Computed values

the trigonal Au3In4Bi3 (11-20) surface (P3m1) (4.4 Å thick layer) was studied in HSE06 (remark: doubtful: it includes the strain energy of another functional's geometry), where its surface energy equals 0.34 J/m².
Ru substituting for Ir in BaIrO5 (P-1) (1 in 4) was studied in r2SCAN, where its lattice constant a equals 4.845 Å, its lattice constant b equals 5.979 Å, its lattice constant c equals 6.877 Å, its mean distance from the doped site to its 6 nearest neighbours equals 1.879 Å and its change in volume per atom equals 0.163 %.
Substitutional Sb on the Ge site (Sb_Ge) (site 2 of 13) in triclinic Ge13SiC2 (P1) (site fraction 1/26) was studied in LDA, where its computed gap between filled and empty levels equals 0.000 eV.
Within rigid-ion Morse (force field), the monoclinic monocalcium aluminate (010) surface (P21/m) (5.7 Å thick layer) is found to have a surface energy of 1.62 J/m².
the orthorhombic MnAl2 (010) surface (Fddd) (3.9 Å thick layer) was studied in HSE06, where its computed band gap equals 0.00 eV.
The (11-20) surface of Rb2YScS4 (P-3m1) (5.9 Å film) was studied in HISS, where its computed band gap equals 3.14 eV.
Within PBEsol, a neutral missing In atom (V_In) (5-fold site) in rhombohedral Cd2In2O5 (R3m) (36-atom host supercell) is found to have a net spin moment of the cell of 3 μB and a largest spin moment on one atom of 0.299 μB.
Ca3ZnPS2Cl (Immm) was studied in PBEsol (remark: doubtful: the cell and its end members may not have kept one structure), where its energy of mixing from Ca4PS2Cl and Zn4PS2Cl in the I4/mmm structure equals 56.91 meV/atom.
A neutral missing Co atom (V_Co) (next to 4 Co, 4 Ir and 4 Ru) in tetragonal TaRu3IrCo3 (P-4m2) (32-atom host supercell) was studied in LDA, where its density of states within about 0.4 eV of the Fermi level equals 1.192 states/eV per atom.
Within HSE06, trigonal SrCa2P2 (P-3m1) is found to have a computed band gap of 2.36 eV.
Mg6InGa5 (C2/m) was studied in r2SCAN, where its density of states within about 0.4 eV of the Fermi level equals 0.323 states/eV per atom.
Within PBEsol, the rhombohedral FeIr2Pd (11-20) surface (R-3m) (4.0 Å thick layer) is found to have a work function of 4.75 eV.
the rhombohedral iridium trioxide (11-20) surface (R-3c) (9.6 Å thick layer) was studied in r2SCAN, where its mean distance to the nearest neighbour equals 1.838 Å, its distance between the film's outermost nuclei equals 10.20 Å and its shortest distance between two atoms equals 1.722 Å.
Within PET-OMAD-S (machine-learned potential), tetragonal Ca3Mg4Sc (P4/mmm) is found to have a lowest optical phonon at the zone centre (negative if imaginary) of 76.36 cm⁻¹.
Within HSE06, orthorhombic V2Rh3 (Immm) is found to have a density of states within about 0.2 eV of the Fermi level of 0.685 states/eV per atom.
Within PET-OMAD-S (machine-learned potential), orthorhombic LaAu2 (Imma) (remark: doubtful: it relaxed to a cell whose proportions differ from the given one's by over 8%) is found to have a volume of 22.8 Å³ per atom.
Neutral Cu in an interstitial position (Cu_i) in B3 titanium carbide (54-atom host supercell) was studied in r2SCAN, where its largest spin moment on one atom equals 0.038 μB.
tetragonal HfNi2Cu (I4/mmm) was studied in AM05 (remark: doubtful: it includes the strain energy of another functional's geometry), where its energy of formation equals -0.38 eV per atom.
the orthorhombic CdHg2SeTe2 (100) surface (Imm2) (11.3 Å thick layer) was studied in LDA, where its electron affinity equals 4.67 eV.
Within r2SCAN, Hf4AlGaS (P-1) is found to have an energy of formation of -0.76 eV per atom.
Fe substituting for Pt in Pt2NiCu9 (P-3m1) (1 in 6) was studied in HSE06, where its substitution energy equals 0.88 eV.
Within SG4, the monoclinic Pb4SnSe4Te (010) surface (Cm) (8.7 Å thick layer) is found to have a computed smallest direct gap of 0.968 eV. When bulk Pb4SnSe4Te (alloy, Fm-3m) is measured, the band gap is 0.14 eV (300 K, handbook value).
Substitutional Bi on the Te site (Bi_Te) (next to 4 Pb and 2 Sn) in orthorhombic PbSnSeTe (Pmm2) (site fraction 1/8) was studied in HSE06, where its computed gap between filled and empty levels equals 0.000 eV.
The (010) surface of Cu2HfS3 (P21/m) (7.3 Å film) was studied in r2SCAN+D3(BJ), where its computed smallest direct gap equals 1.459 eV.
Within WC, the monoclinic CsAsH2 (010) surface (Cm) (5.9 Å thick layer) is found to have an electron affinity of 0.95 eV.
Within PBEsol, a (10-10)-oriented film of Ca2Pd4InSn (thickness of about 8 Å, with substitution of the outermost Ca by Sr) (remark: doubtful) is found to have a density of states within about 0.2 eV of the Fermi level of 0.483 states/eV per atom.
Within rMS-RPBEl, substitutional Cu on the Co site (Cu_Co) in tetragonal CoIn5 (I4/mcm) (site fraction 1/4) (remark: doubtful: it includes the strain energy of another functional's geometry) is found to have a substitution energy of -0.32 eV.
the monoclinic Sc4CoSb (010) surface (C2/c) (12.2 Å thick layer) was studied in r2SCAN, where its work function equals 3.39 eV.
Within r2SCAN, a neutral missing Ge atom (V_Ge) (site 3 of 3) in orthorhombic strontium digermanide (Pnma) (in the germanium-rich limit, using a cell of 24 atoms) is found to have a defect formation energy of 1.42 eV.
Within EAM (force field), monoclinic FePt2Au3 (Cm) is found to have a bulk modulus of 204 GPa.
Zr10Mo10B2C13 (P1) (middle pair) was studied in r2SCAN, where its lattice constant a equals 7.338 Å, its lattice constant b equals 8.100 Å, its lattice constant c equals 8.463 Å and its shortest distance between the two B atoms equals 4.203 Å.
Substitutional Cd on the Ga site (Cd_Ga) (site 1 of 4) in rhombohedral Ga4AlP3As2 (R3m) (site fraction 1/16) was studied in r2SCAN (remark: doubtful: the moment doesn't fit the electron count, so bands are partly filled on this k-mesh), where its net spin moment of the cell equals 0.556 μB and its largest spin moment on one atom equals 0.094 μB.